At the hybrid DFT (HSE06) level, Li9NS3 in Pm-3m, No. 221 shows a cell length a of 5.462 Å, a crystallographic density Dx of 1.759 g/cm3 and an average nearest-neighbor distance ⟨dNN⟩ of 2.198 Å. In the lab, Li9NS3 (Pm-3m) shows a = 5.525 Å (powder X-ray diffraction).
According to HSE06+D3, C12H10Cl2HgN2O4 in P-1, No. 2 (at a pressure of 1 GPa) has a cell length a of 3.741 Å, a lattice parameter b of 6.314 Å, a c of 14.30 Å, a crystallographic density Dx of 2.612 g/cm3, an average nearest-neighbor distance ⟨dNN⟩ of 1.268 Å and a min. N–1NN distance of 1.325 Å. Measurements on C12H10Cl2HgN2O4 (P-1) find a = 3.83, b = 6.563, c = 14.583 Å (single crystal, 298 K, single-crystal X-ray diffraction, on the paper's own axes).
At the DFT (r2SCAN) level, RuPt4NiSi4 in Amm2, No. 38 (uniaxial [100] strain of +0.5%) shows a cell length a of 7.382 Å, a lattice parameter b of 3.175 Å, a c of 12.18 Å, a crystallographic density Dx of 12.24 g/cm3, an average nearest-neighbor distance ⟨dNN⟩ of 2.436 Å and a min. Ru–1NN distance of 2.383 Å.
According to DFT (r2SCAN), Ba2SrAl2SnO9 in P-3m1, No. 164 has a cell length a of 5.598 Å, a c of 6.847 Å, a crystallographic density Dx of 6.068 g/cm3 and an average nearest-neighbor distance ⟨dNN⟩ of 2.105 Å.